Computed values

With PET-OMat-S (machine-learned potential), we obtain for tausonite (strontium titanate) (uniaxial [001] strain of +1%) a lowest optical phonon frequency at Γ (imaginary shown as negative) of -178.5 1/cm.
Calculations on tetragonal NaLaZr2O6 (P4/mmm) (under 12 GPa) with r²SCAN+SOC yield an atomic volume of 13 Å³ per atom.
Calculations on spinel zinc indate (Fd-3m) (uniaxial [001] strain of -1.2%) with WC yield a strain energy of 0.745 meV per atom and a uniaxial stress (tension positive) of -1.514 GPa.
With DFT (PBE), we obtain for orthorhombic InAlN2 (Pmn2_1) (under 6 GPa) (remark: without LO-TO splitting) a top zone-centre optical mode of 740 1/cm.
Calculations on In2NAs (R3m) (+2% uniaxial strain along [0001]) with MACE-MPA-0 (machine-learned potential) yield a strain energy of 2.810 meV per atom and a uniaxial stress (tension positive) of 2.035 GPa.
With DFT (PBE), we obtain for Ni3IrGe2Si2 (I4mm) an atomic volume of 13 Å³ per atom.
In experiments on ZnS (P63mc), the band gap is 3.91 eV (2H, 2 K, gap at Gamma). With HSE06@PBE, we obtain for wurtzite ZnS (P63mc) (started as wurtzite) a computed direct band gap of 3.378 eV.
Calculations on BAlN2 (P3m1) with DFT (PBEsol) yield a lowest optical phonon frequency at Γ (imaginary shown as negative) of 301.4 1/cm, a relative permittivity εr (electronic contribution, averaged over directions) of 4.941, a mean long-wavelength refractive index of 2.223 and a refractive index difference ne − no of 0.005.
Calculations on tetragonal PtCu2Al6 (I4/mmm) (under 3 GPa) with DFT (LDA) yield an average DOS within approximately ±0.2 eV of the Fermi level of 0.291 states/eV per atom.
Calculations on trigonal Mg8S5Se3 (P3m1) with MACE-MPA-0 (machine-learned potential) yield an atomic volume of 25 Å³ per atom.
With DFT (PBEsol), we obtain for orthorhombic TiWAl2 (Pmmm) a unit-cell edge length a of 2.721 Å, a lattice parameter b of 4.108 Å, a length of lattice vector c of 5.470 Å, a crystallographic density Dx of 7.758 g/cm3 and an average nearest-neighbour interatomic distance of 2.700 Å.
Calculations on tetragonal sodium lanthanum titanate (P4/mmm) with optB88-vdW (remark: doubtful) yield a harmonic mean of the directional hole effective masses of 1.287 m_e.
Calculations on Ba2AlNbO6 (Fm-3m) with DFT (PBE) (remark: doubtful) yield an electron effective mass of 1.02 m_e.
Experimentally, unstrained SiC (24-layer polytype, R3m) has a volume of 10.37 Å³/atom (diffraction). Calculations on 24R-silicon carbide ((0001) biaxial strain, ε = -1.2%) with MEAM (force field) yield an atomic volume of 10 Å³ per atom.
With DFT (r2SCAN), we obtain for a 2D sheet of HfPt2SSe5 a computed direct band gap of 1.319 eV.
Calculations on MgZn3O4 (P3m1) (-2% biaxial strain in the (0001) plane) with DFT (r2SCAN) yield an atomic volume of 12 Å³ per atom.
With MACE-MPA-0 (machine-learned potential), we obtain for Fe3CoNi (R3m) an atomic volume of 12 Å³ per atom.
With PBE+D3(BJ), we obtain for hexagonal ReWS4 (P-6m2) a crystallographic density Dx of 8.025 g/cm3, an average nearest-neighbour interatomic distance of 2.402 Å, a unit-cell edge length a of 3.153 Å, a length of lattice vector c of 11.98 Å and a Re-site bond length averaged over the 6 nearest neighbours of 2.395 Å.
Calculations on tetragonal Li4BaN2 (I4_1/amd) ((110) biaxial strain, ε = -0.5%) with PBE+D3(BJ) (remark: doubtful) yield a harmonic mean of the directional hole effective masses of 1.951 m_e.
With DFT (PBE), we obtain for YLuAl2O6 (P-3m1) an atomic volume of 12 Å³ per atom.
In the lab, WSi2 (I4/mmm) shows a highest zone-centre phonon of 450 cm⁻¹ (film, Raman scattering). With PET-MAD-S 1.6 (machine-learned potential), we obtain for tetragonal WSi2 (I4/mmm) (-1.2% biaxial strain in the (001) plane) (remark: without LO-TO splitting) a top zone-centre optical mode of 455 1/cm.
With DFT (PBEsol), we obtain for rhombohedral MgInAlO4 (R3m) (uniaxial [0001] strain of -1.2%) an atomic volume of 11 Å³ per atom.
With SevenNet-l3i5 (machine-learned potential), we obtain for orthorhombic Sn2ZrTiO6 (Pmm2) an atomic volume of 15 Å³ per atom.
Calculations on tetragonal Ba2ZrPbO6 (P4/mmm) with DFT (PBE) yield a formation energy of -2.5 eV per atom.
With EAM (force field), we obtain for tetragonal Fe2CoPd (P4/mmm) a lowest optical phonon frequency at Γ (imaginary shown as negative) of 150.5 1/cm.
Calculations on Ca3CoNb2O9 (P1) with PBE+U yield a net magnetization of 0.2 μB per atom.
With vdW-DF2, we obtain for tetragonal ZnHgI4 (P-4m2) an electron effective mass of 0.25 m_e.
Calculations on trigonal Cd2STe (P3m1) with DFT (LDA) yield an atomic volume of 29 Å³ per atom.
With DFT (r2SCAN), we obtain for tetragonal CsKAu2 (P4/mmm) an electron effective mass of 0.29 m_e.
With rev-vdW-DF2, we obtain for monoclinic manganese(II) chloride (C2/m) (remark: doubtful) a harmonic mean of the directional hole effective masses of 2.037 m_e.
Calculations on tetragonal Ti2ZrSnO8 (I-4) (uniaxial [001] strain of -2.4%) with PET-OMAD-S+D3(BJ) (machine-learned potential) yield a strain energy of 4.431 meV per atom and a uniaxial stress (tension positive) of -5.882 GPa.
In the lab, FeAl (Pm-3m) at ambient pressure shows a volume of 12.32 Å³/atom (diffraction). Calculations on FeAl (Pm-3m) (at 5 GPa) with DFT (PBEsol) yield an atomic volume of 11 Å³ per atom.